Formula & Space group & Functional & Bulk modulus [GPa] & expt. \\
\hline
Ga1 In1 O6 Sc2 & P$\bar{6}$m2 & DFT-PBEsol & 178 & - \\
Cd3 Se1 Te2 & P3m1 & PET-OMAD-S (machine-learned potential) & 43 & - \\
ZnZrH6 & R-3m & PET-OMAD-S (machine-learned potential) & 97 & - \\
L12 TiZn$_{3}$ & Pm$\bar{3}$m & DFT (LDA) & 128 & - \\
titanium orthosilicate (TiSiO$_{4}$) & Cmmm & MACE-MPA-0+D3(BJ) (machine-learned potential) & 263 & - \\
Ge2 S1 Se3 & C2 & DFT-PBE & 16 & - \\
GeSSe & P3m1 & DFT (LDA) & 41 & - \\
L12 Pd$_{3}$Fe & - & MACE-MPA-0 (machine-learned potential) & 171 & bulk modulus 183 GPa (atomically ordered cubic (Cu3Au type), high-pressure powder neutron diffraction) \\